First-principles data

## Fe5Mo in C2/m, monoclinic
r2SCAN results
remark: doubtful
lowest zone-center optical phonon frequency (negative if imaginary): 166.1 1/cm

## BiS2Ti in P-6m2, hexagonal, in the TiBiSe2 lattice
PBEsol+DMFT results
maximum dynamically screened moment of a d shell in the paramagnetic state: 0.458 Bohr magnetons
largest instantaneous d-shell magnetic moment: 1.557 Bohr magnetons
quasi-particle mass in units of the bare band mass: 1.446

## AsIn5N2P2 in R3m, rhombohedral
r2SCAN results
density of electronic states g(E) within roughly 0.2 eV on either side of the Fermi level: 0.071 states/eV per atom

## AgAlGa4S8 in P-42m, tetragonal, in the AgGa4AlSe8 lattice
r2SCAN results
calculated band gap E_g: 1.26 eV

## AlB4N4P in R3m, rhombohedral, shear strain of +1.2% between the [11-20] and [1-100] directions
HISS results
E_strained − E_unstrained: 0.755 meV per atom
stress in shear: 2.594 GPa

## ZrO2 (zirconia) in P42/nmc, tetragonal, shear strain of +3% between the [100] and [001] directions
r2SCAN+D3(BJ) results
calculated direct band gap: 4.728 eV
observed: ZrO2 (tetragonal, P42/nmc): smallest direct gap 5.87 eV (film, nanostructure, 5 nm layers in Al2O3 nanolaminate, Al2O3 absorption subtracted, optical transmission and reflection)

## Ba2ClN2 in C2/c, monoclinic
r2SCAN results
volume: 23.7 Å³/atom

## CdMgTe4Zn2 in P3m1, trigonal
PBEsol results
volume: 30.8 Å³/atom

## ZrIrLiAl in F-43m, on the lattice of ZrIrCuAl
r2SCAN results
density of electronic states g(E) within roughly 0.2 eV on either side of the Fermi level: 0.926 states/eV per atom
Fermi velocity averaged over the Fermi surface: 2.572 10⁵ m/s

## B5PAsSb3 in R3m, -1.5% biaxial strain in the (10-10) plane
B3LYP results
calculated band gap E_g: 1.65 eV

## Y2Ge in R-3m
HSE06 results
remark: without LO-TO splitting
maximum zone-center phonon frequency (no LO-TO splitting): 182 1/cm

## BiCs2N2Sb in Cm, monoclinic
PBEsol results
volume: 36.1 Å³/atom

## ordered Mg0.25Cd0.75S in I-42m, tetragonal
GW (G₀W₀@r2SCAN) results
calculated direct band gap: 2.982 eV

## AlB2InN4 in Pmm2, orthorhombic
HSE06 results
calculated direct band gap: 3.632 eV

## ordered Mg0.75Hg0.25S in P-43m, cubic
r2SCAN results
volume: 23.4 Å³/atom

## BiLa3O3 in C2/m, monoclinic
PBEsol results
harmonic average of the effective mass of holes over crystal directions: 0.259 m0

## Ag4ScTa3 in I4mm, tetragonal
PBEsol results
bulk modulus: 152 GPa

## Au2GeTe3 in Imm2, orthorhombic
HSE06 results
calculated band gap E_g: 0.00 eV

## Bi3I4SbTe4 in P3m1, trigonal
r2SCAN+D3(BJ) results
mass density: 6.428 g cm⁻³
avg. NN distance r_NN: 3.070 angstrom
lattice parameter a: 8.680 angstrom
unit-cell edge length c: 6.995 angstrom
mean Bi–neighbor distance (6 nearest neighbors): 3.152 angstrom
mean Sb–neighbor distance (6 nearest neighbors): 3.124 angstrom

## AsH3K3Na3Sb2 in R3, rhombohedral
optB88-vdW results
remark: doubtful: it includes the strain energy of another functional's geometry
energy of mixing ΔE_mix (reference states: KNaSbH and KNaAsH, both in space group P3m1): 2.326 meV per atom

## Ba2LaNbO6 in C2/m, +2% uniaxial strain along [010], other dimensions held
PBEsol results
low-frequency dielectric constant: 69.9
observed: unstrained Ba2LaNbO6 (C2/m): static permittivity 45 (Hakki-Coleman resonator)

## ZrTiSi2O8 in Immm
evGW0@r2SCAN results
calculated direct band gap: 3.522 eV

## Bi2Li2MgZn in P-4m2, tetragonal
HSE06 results
mass density: 5.862 g cm⁻³
avg. NN distance r_NN: 2.873 angstrom
lattice parameter a: 4.711 angstrom
unit-cell edge length c: 6.657 angstrom
mean distance between the bismuth site and the 8 closest atoms: 2.884 angstrom

## Au3B2Y in P6/mmm, hexagonal
r2SCAN results
volume: 15.5 Å³/atom

## ordered YSi0.5Ge0.5 in Amm2, orthorhombic
WC results
density of electronic states g(E) within roughly 0.4 eV on either side of the Fermi level: 0.532 states/eV per atom

## AuPt2Sn in P4/mmm, tetragonal
PBEsol results
bulk modulus: 197 GPa

## HfIr2Sc2 in P-3m1, trigonal, under uniaxial strain of +2.25% in the [11-20] direction, other dimensions fixed
HSE12s results
calculated band gap E_g: 0.00 eV

## CaO4 in P2/m, monoclinic
r2SCAN+D3(BJ) results
density of electronic states g(E) within roughly 0.2 eV on either side of the Fermi level: 0.869 states/eV per atom
Hill-averaged shear modulus G_H: 22.61 GPa
Young's modulus (Voigt–Reuss–Hill average): 59.06 GPa
Poisson's ratio ν_H in the Hill approximation: 0.306
polycrystalline longitudinal sound velocity: 5.408 km/s
v_t (polycrystal): 2.859 km/s

## BeHg4SeTe4 in R3m, rhombohedral
B3LYP results
calculated direct band gap: 0.325 eV

## Ga4SSe2Te in Pm, monoclinic
r2SCAN+D3(BJ) results
mean Ga–neighbor distance (4 nearest neighbors): 2.466 angstrom

## AlAuNb in P63/mmc, hexagonal
HSE06 results
remark: without LO-TO splitting
maximum zone-center phonon frequency (no LO-TO splitting): 332 1/cm

## AgMg2GaS4 in I-42m
r2SCAN results
lowest zone-center optical phonon frequency (negative if imaginary): 60.87 1/cm
orientation-averaged phonon thermal conductivity at room temperature: 3.627 W m⁻¹ K⁻¹
lattice contribution to the thermal conductivity normal to the c axis at room temperature: 3.799 W m⁻¹ K⁻¹
lattice contribution to the c-axis thermal conductivity at room temperature: 3.284 W m⁻¹ K⁻¹
mean phonon thermal conductivity κ_ph at room temperature, excluding phonon-isotope scattering: 3.666 W m⁻¹ K⁻¹